DFT (LDA) gives Fe2Mn3Ni3 in P-4m2 (on the lattice of Fe2Pt3Ni3) a N(E) within ~0.2 eV of EF of 1.652 states/eV per atom, a near-EF spin polarization of -1.53 % and a largest on-site spin moment of 2.999 μB.

SevenNet-0 (machine-learned potential) gives Mo6C5 in C2/m (+3% uniaxial strain along [100]) a volume per atom of 11.4 Å^3/atom.

LAK gives a 2D slab of AgInI2 (uniaxial strain of +0.8% parallel to the shortest primitive vector) a VBM depth below vacuum of 5.71 eV.

PET-OMat-S (machine-learned potential) predicts that ordered Cd0.5Mg0.5Te0.875Se0.125 in P3m1 has a GH of 12.80 GPa, a VRH Young's modulus of 34.28 GPa, an elastic constant C11 of 53.83 GPa, an elastic constant C12 of 29.66 GPa, an elastic constant C13 of 22.98 GPa and an elastic constant C33 of 60.92 GPa.

DFT-PBEsol predicts that Ti2NbTa2C5 in R3m (under uniaxial strain of -3% in the [0001] direction) has a volume per atom of 10.4 Å^3/atom.

HSE06@PBE predicts that HfSnO4 in Cmmm (-0.75% (001) biaxial strain) has a calculated smallest direct gap of 4.248 eV.

DFT-PBE predicts that PbCd5Se6 in P3m1 (+2.4% (0001) biaxial strain) (remark: doubtful) has a total energy per atom referenced to zero strain of 6.600 meV per atom.

MACE-MPA-0 (machine-learned potential) gives ordered In0.5Ga0.5Sb in Cm (Cm-type order, 54% pairs of dissimilar atoms) an E_f of -0.13 eV/atom.

CHGNet 0.3.0 (machine-learned potential) gives Fe3SbO7 in R3m an elastic constant C44 of 33.76 GPa, a νH of 0.377, a longitudinal sound velocity vl (polycrystalline) of 5.103 km/s, a polycrystalline transverse sound velocity of 2.266 km/s and a Debye temperature ΘD from the average sound velocity of 320.6 K.

DFT-PBE gives ordered AlAs0.75P0.25 in P-43m a lowest optical phonon frequency at Γ (imaginary shown as negative) of 99.67 cm⁻¹.

rev-vdW-DF2 predicts that Ge2SbGaTe5 in P3m1 (-0.75% biaxial strain in the (0001) plane) has a perpendicular strain ε⊥ along the (0001) normal of 0.767 %.

WC predicts that a sheet of Ge2In2S5 has an electron affinity χ of 5.26 eV.

DFT (LDA) gives ordered Sc0.8Al0.1In0.1N in P2/m (+1.5% (001) biaxial strain) a lattice parameter along the a axis of 5.513 Å, a length of lattice vector b of 3.182 Å, a unit cell dimension c of 12.71 Å, a mass per unit volume of 4.825 g/cc, a ⟨dNN⟩ of 2.198 Å and a shortest In–neighbor distance in the first coordination shell of 2.254 Å.

DFT-PBEsol predicts that Ga2Al2N3As in Pm (under uniaxial strain of -2% in the [100] direction) has a volume per atom of 13.2 Å^3/atom.

r2SCAN+D3(BJ) predicts that Sc2InN3 in P-3m1 (+3% (0001) biaxial strain) has a static dielectric constant of 51.8.

PBE+D3(BJ) predicts that TiVCl6 in P-31m (-0.8% uniaxial strain along [0001]) has a N(E) within ~0.2 eV of EF of 0.668 states/eV per atom, a near-EF spin polarization of 74.03 %, a largest on-site spin moment of 1.838 μB and a uniaxial stress (tension positive) of -0.670 GPa.

DFT-PBEsol gives In6WO12 in R-3 (+1.5% (0001) biaxial strain) a calculated band gap of 1.99 eV.

SevenNet-l3i5 (machine-learned potential) gives Co4NiSn10 in I4/mmm a GH of 24.12 GPa, a VRH Young's modulus of 65.52 GPa, an elastic constant C11 of 107.9 GPa, an elastic constant C12 of 71.13 GPa, an elastic constant C13 of 52.12 GPa and an elastic constant C33 of 125.9 GPa.

PET-OMat-S (machine-learned potential) predicts that FeCoPtNi in Pmmm (under uniaxial strain of +1% in the [010] direction) has a volume per atom of 12.4 Å^3/atom.

DFT-PBE predicts that Pt2PdNiSi4 in Pm (under uniaxial strain of -1% in the [001] direction) has a calculated band gap of 0.00 eV.

DFT-PBEsol gives TaVW2 in Pmmm a volume per atom of 15.4 Å^3/atom.

PBE+U predicts that Ag6Cr2MnF18 in P-3m1 has an E_f of -2.05 eV/atom.

DFT (r2SCAN) predicts that HgMnSi in F-43m (remark: not the ground state) has a lowest optical phonon frequency at Γ (imaginary shown as negative) of 161.1 cm⁻¹.

Experimentally, Sr2VO4 (I4/mmm) has a volume of 13.22 Å³/atom (diffraction). DFT-PBEsol gives K2NiF4-type Sr2VO4 a volume per atom of 12.9 Å^3/atom.